| Formula | Symmetry | System | measured | Functional | Remark | Computed bandgap energy [eV] |
|---|---|---|---|---|---|---|
| triclinic BaAu2SiO3Se | No. 1 | - | - | DFT-HSE06 | - | 1.8 |
| monoclinic In2TaNbO8 | No. 3 | - | - | DFT-HSE06 | - | 5.0 |
| tetragonal Ti2CO | No. 141 | - | - | HISS | - | 0.0 |
| rhombohedral Pb2ScNbO6 | No. 148 | - | Pb2ScNbO6 (alloy, Pm-3m): band gap 3.2 eV (optical absorption edge) | TPSSh | - | 3.3 |
| orthorhombic CdVAlO4 | No. 74 | - | - | HISS | - | 4.0 |
| monoclinic AuAlS2 | No. 15 | +1.5% (001) biaxial strain | - | DFT-PBEsol | - | 0.7 |
| tetragonal Al5PAs4 | No. 119 | - | - | r2SCANh | - | 2.2 |
| orthorhombic VIr | No. 51 | - | - | DFT (LDA) | - | 0.0 |
| monoclinic BaSr2CaSe4 | No. 10 | under uniaxial strain of -2% in the [100] direction | - | DFT-HSE06 | - | 2.9 |
| monoclinic HfPt2S6 | No. 12 | - | - | HISS | - | 2.3 |
| wurtzite GaN | No. 186 | +4.5% shear deformation between [11-20] and [1-100] | unstrained GaN (hexagonal, P63mc): band gap 3.36 eV (300 K) | DFT-HSE06 | - | 3.1 |
| Mg2Cd2SSe3 | P3m1 | +1% biaxial strain in the (11-20) plane | - | DFT-PBEsol | - | 1.1 |
| WRuCoIr | Pmmm | - | - | DFT-PBEsol | - | 0.0 |
| tetragonal Mg4SSe2Te | No. 115 | +1.6% strain along the [110] axis, no transverse cell relaxation | - | DFT-HSE06 | - | 2.8 |
| rhombohedral Sr3Be3Sb2AsH3 | No. 146 | - | - | HISS+SOC | - | 2.2 |
| cubic ZrIrZnIn | No. 216 | - | - | LAK | doubtful: so small a gap may close between the k-points | 0.1 |
| Ga2B2P3Sb | R3m | - | - | HISS | - | 1.5 |
| stannite Cu2HgSiTe4 | I-42m | - | - | HISS | - | 1.3 |
| Fe5Ni | P4/mmm | - | - | HISS | not the ground state | 0.0 |
| rhombohedral MgZrN2 | No. 166 | -2% (0001) biaxial strain | - | LC-ωPBE | - | 6.7 |
| hexagonal Ti3Ir2Ga3 | No. 189 | - | - | BLYP | - | 0.0 |
| trigonal Cd5S4Te | No. 156 | fixed Hg5S4Te cell | CdS0.8Te0.2 (alloy): optical gap 2.0 eV (film, direct allowed transition, Tauc plot) | DFT-PBEsol | - | 0.0 |
| monoclinic Zn4AsPN6 | No. 8 | +2% (010) biaxial strain | - | HSE03 | - | 3.0 |
| ilmenite-type NaNbO3 | R-3 | - | NaNbO3 (Pbcm): band gap 3.4 eV (photoconductivity) | optB88-vdW | - | 3.9 |